Simulation summary

Calculations on ordered Ta0.5Nb0.5OS in #8 (biaxial ε∥ = +1.6%, (100) plane) with PBE+D3(BJ) yield a calculated band gap of 0.0 eV. Calculations on BaSrHf2O6 in P4/mmm with HSE06@PBE yield a calculated band gap of 5.4 eV. With HSE06 hybrid DFT, we obtain for GaAlN2 in P3m1 a calculated band gap of 4.1 eV. Calculations on ordered MoS0.5Se0.75Te0.75 in #6 (under uniaxial strain of +1.5% in the [100] direction) with PBE+D3(BJ) yield a calculated band gap of 0.0 eV. Calculations on Al1 As1 Ga2 P2 in #156 with DFT-LDA yield a calculated band gap of 1.2 eV. Calculations on Cd1 O2 Sn1 in #99 with PBE+D3(BJ) yield a calculated band gap of 0.5 eV. With vdW-DF-cx, we obtain for InGaS2 in P63mc a calculated band gap of 1.0 eV. With vdW-DF-cx, we obtain for As2 Cl2 V1 W1 in #187 a calculated band gap of 0.0 eV. With AM05, we obtain for Bi1 Se4 V1 in #187 (+1.5% (0001) biaxial strain, out-of-plane dimension fixed) a calculated band gap of 0.0 eV. Calculations on trigonal Se (under 1 GPa) with PBE+D3(BJ) yield a calculated band gap of 0.3 eV. When Se (hexagonal, P3121) at ambient pressure is measured, the band gap is 1.74 eV (300 K). With HSE06@PBE, we obtain for ordered W0.5Mo0.5S2 in #164 a calculated band gap of 1.4 eV. When W0.5Mo0.5S2 (alloy, P63/mmc) is measured, the band gap is 1.4 eV (photoluminescence at ambient conditions). Calculations on hexagonal CdSe with DFT-LDA yield a calculated band gap of 0.4 eV. When it is measured, the band gap is 1.7 eV (bulk). With HSE03, we obtain for zinc-blende AlP a calculated band gap of 2.2 eV. Measurements on it find a band gap of 2.45 eV (300 K, indirect). With rSCAN, we obtain for ordered SnS0.25Se0.75 in #6 a calculated band gap of 0.9 eV. When SnS0.25Se0.75 (alloy, Pnma) is measured, the band gap is 0.94 eV (300 K). Calculations on C3 Ge3 Nb1 Si5 in #156 with SCAN yield a calculated band gap of 0.0 eV. With HSE06@PBE, we obtain for ordered Hf0.25Zr0.75S2 in #115 a calculated band gap of 1.7 eV. With HSE06@PBE, we obtain for Al2 B1 Ga1 P4 in #8 a calculated band gap of 1.0 eV. With DFT (PBEsol), we obtain for ordered Si0.5Ge0.5 in #156 a calculated band gap of 0.4 eV. In the lab, Si0.5Ge0.5 (alloy, amorphous) shows an optical gap of 1.45 eV (film, hydrogenated a-Si,Ge:H, about 50 at.% Ge, glow discharge, Tauc plot). With HSE06@PBE, we obtain for MgSiN2 in R3m (+3% biaxial strain in the (0001) plane) a calculated band gap of 2.5 eV. When unstrained MgSiN2 (wurtzite-type superstructure, orthorhombic, Pna21) is measured, the band gap is 5.6 eV (powder, X-ray absorption and emission spectroscopy). Calculations on ordered ScTa0.5Nb0.5O4 in #3 (under uniaxial strain of -2.4% in the [100] direction) with HSE06 hybrid DFT yield a calculated band gap of 5.2 eV. With HSE06@PBE, we obtain for In2 O3 in #12 (under uniaxial strain of +1% in the [001] direction) a calculated band gap of 2.5 eV. Experiment gives unstrained In2 O3 (Ia-3) a band gap of 2.95 eV (ceramic, diffuse reflectance). With DFT (PBEsol), we obtain for Al2 In1 N5 Y2 in #160 (at the lattice parameters of Sc2InAl2N5) a calculated band gap of 0.3 eV. Calculations on O4 Sc1 Ta1 in #115 (at the lattice parameters of AlTaO4) with GW (G0W0@PBE) yield a calculated band gap of 3.9 eV. With DFT (PBE), we obtain for ordered Sn0.5Si0.5O2 in #22 (biaxial ε∥ = -2%, (001) plane) a calculated band gap of 2.4 eV.